Calculated properties

wurtzite MgO(10-10) surface, 5.7 Å thick film; HSE06@PBE; electron affinity (EA) 2.4 eV; vs measured: MgO (Fm-3m): electron affinity 1 eV
Ga2Al3As5 (space group R3m), (11-20) surface, 8.1 Å film; rSCAN; E_vac − E_VBM 5.5 eV
ZrTi2N2O (space group I4mm), (110) surface, 4.4 Å film; PBEsol; nearest-neighbor distance averaged over all atoms 2.097 Å; separation of the film's two opposite outermost atomic planes 2.412 Å; closest atom–atom distance 2.028 Å
BiTaTe4(100) surface (space group Pmn2_1), 3.9 Å thick film; PBE; electron affinity (EA) 3.6 eV
La3Sn7(100) surface (space group Cmmm), 6.8 Å thick film; r²SCAN; electronic density of states near the Fermi level (within about 0.2 eV) 0.562 states/eV per atom
TiNbRu2(110) surface (space group Fm-3m), 8.7 Å thick film; PBEsol; E_surf 2.4 J m⁻²
monoclinic ZrO2(010) surface (space group P2_1/c), 5.2 Å thick film; r2SCAN+rVV10; computed Eg^dir 2.600 eV; vs measured: bulk ZrO2 (monoclinic, P21/c): smallest direct gap 5.3 eV (electron energy loss spectroscopy)
LuAuSn, film with its surfaces parallel to the (110) planes, thickness ~7 Å, Hg replacing the outermost Au atoms; LDA; electronic density of states near the Fermi level (within about 0.2 eV) 0.594 states/eV per atom